Computed values

Within rVV10, ordered GaSe0.5S0.5 in R3m (+0.5% uniaxial deformation along [1-100]) is found to have an atomic volume of 24.0 Å3/atom. Within PBEsol+D3, LiO2Cl in C2/c is found to have an atomic volume of 11.3 Å3/atom. Measurements on LiO2Cl (P42/ncm) find a volume of 14.35 Å³/atom (293 K, diffraction). Within HISS, ZrAuGa2 in P4/mmm (under 1.5 GPa) is found to have an atomic volume of 17.2 Å3/atom. Within SevenNet-0 (machine-learned potential), Mg2Zn2SSe3 in P3m1 (+1% uniaxial deformation along [11-20]) is found to have an atomic volume of 24.5 Å3/atom. LiAgGa2Se4 in I-4 was studied in r²SCAN, where its atomic volume equals 24.1 Å3/atom. Lu2HfO5 in C2/c was studied in HSE, where its atomic volume equals 13.6 Å3/atom. CdHgSeTe in R3m (+2% (0001) biaxial strain) was studied in SevenNet-l3i5+D3(BJ) (machine-learned potential), where its atomic volume equals 32.7 Å3/atom. ordered Sn0.1Si0.9 in Imm2 was studied in GGA-PBEsol, where its atomic volume equals 21.2 Å3/atom. Within PET-MAD-S 1.6 (machine-learned potential), KRbNaInF6 in F-43m is found to have an atomic volume of 15.9 Å3/atom. Within PET-OMAD-S (machine-learned potential), Sc3MoRu2 in P4/mmm is found to have an atomic volume of 16.5 Å3/atom. In2Ga2STe3 in Pm was studied in r²SCAN+D3(BJ), where its atomic volume equals 30.9 Å3/atom. YSc5WO12 in P1 was studied in PET-MAD-S 1.6 (machine-learned potential), where its atomic volume equals 11.7 Å3/atom. Within r²SCAN+D3(BJ), As4S3O in P1 is found to have an atomic volume of 22.3 Å3/atom. Within r²SCAN, Ti2SiC in P4/mmm (-0.5% uniaxial deformation along [100]) is found to have an atomic volume of 13.3 Å3/atom. K3NaAg2Te3 in Amm2 was studied in r²SCAN, where its atomic volume equals 30.0 Å3/atom. Within GGA-PBEsol, ScAgGa in P-6m2 (+0.75% uniaxial strain along [1-100]) is found to have an atomic volume of 17.9 Å3/atom. Within SevenNet-l3i5 (machine-learned potential), PbRu2O6 in P-31m is found to have an atomic volume of 14.0 Å3/atom. PbSn3S4 in Cmmm was studied in GGA-PBEsol, where its atomic volume equals 24.1 Å3/atom. Ga2Al5As2Sb5 in R3m (-1.2% uniaxial strain along [0001]) was studied in HSE, where its atomic volume equals 27.2 Å3/atom. HfNi2Si2 in I4/mmm was studied in revTPSS, where its atomic volume equals 13.2 Å3/atom. Mg3Ir2RhGa3 in P-62m was studied in SG4, where its atomic volume equals 15.3 Å3/atom. InGa6P5As2 in R3m (-2.25% uniaxial deformation along [11-20]) was studied in PET-OMat-S (machine-learned potential), where its atomic volume equals 22.2 Å3/atom. Within OFR2, MgZr2Sn in P4/mmm is found to have an atomic volume of 21.3 Å3/atom. CsMgSbBr6 in P312 (under 1.5 GPa) was studied in HISS, where its atomic volume equals 36.0 Å3/atom. Within PET-OMat-S (machine-learned potential), Pt2AgGa in I4/mmm is found to have an atomic volume of 15.8 Å3/atom. Hf2Zr2Se4STe3 in Pm was studied in HSE06+D3(BJ), where its atomic volume equals 25.4 Å3/atom. stannite-type CZGSe was studied in r²SCAN+rVV10, where its atomic volume equals 21.5 Å3/atom. Measurements on Cu2ZnGeSe4 (I-42m) find a volume of 21.73 Å³/atom (diffraction). Within optB88-vdW, ordered V5In0.5Ga0.5 in C2/m (+2% (100) biaxial strain) is found to have an atomic volume of 14.4 Å3/atom. Within GGA-PBEsol, CaMgS2 in Cmcm is found to have an atomic volume of 21.8 Å3/atom. ScCd2 in P6/mmm was studied in r²SCAN, where its atomic volume equals 21.6 Å3/atom. Ni3CuAl2 in P4/mmm was studied in MACE-MPA-0 (machine-learned potential), where its atomic volume equals 11.8 Å3/atom. Within SCAN+rVV10, AlPSiSe in P3m1 is found to have an atomic volume of 22.6 Å3/atom.